Computed values

intermetallic MgYCoCu3 in No. 160; PBEsol; volume: 14.6 Å³/atom
HfWTi2O8 (hafnium tungsten titanium oxide) in No. 65; r²SCAN+D3(BJ)-ATM; volume: 11.1 Å³/atom
ZrSn2S2Se4 in No. 8; rev-vdW-DF2; volume: 25.2 Å³/atom
intermetallic PtAu5 in No. 65; r2SCAN; volume: 17.1 Å³/atom
Na3LaCl6 (sodium lanthanum chloride) in No. 148; SevenNet-0+D3(BJ) (machine-learned potential); volume: 27.7 Å³/atom
intermetallic Co2Pt2Ni5 in No. 12; HSE12 (remark: doubtful: the cell isn't fully relaxed); volume: 13.0 Å³/atom
Pb2SnHgTe4 (lead tin mercury telluride) in No. 10; PBEsol; volume: 31.2 Å³/atom
intermetallic W2Cr in No. 139; SevenNet-0 (machine-learned potential); volume: 14.9 Å³/atom
Ni2Pt2TiSi3 (nickel platinum titanium silicide) in No. 3; PBEsol; volume: 13.1 Å³/atom
VNi2Al in P4/mmm; SG4; volume: 11.7 Å³/atom
Zr2TiN (zirconium titanium nitride) in No. 71; MACE-MPA-0 (machine-learned potential); volume: 17.2 Å³/atom
intermetallic Ti2CoIn in No. 2; PET-OMat-S (machine-learned potential); volume: 16.9 Å³/atom
Ba4Zn3CdO4S4 in No. 8; SevenNet-0+D3(BJ) (machine-learned potential); volume: 22.2 Å³/atom
BaSrSnO4 (barium strontium tin oxide) in No. 63; SevenNet-0 (machine-learned potential); volume: 16.3 Å³/atom
SiGeS2 in No. 8; rVV10; volume: 23.5 Å³/atom
MgGa in P-1; PBEsol; volume: 18.9 Å³/atom [measured: MgGa (I41/a): volume = 19.16 Å³/atom (diffraction)]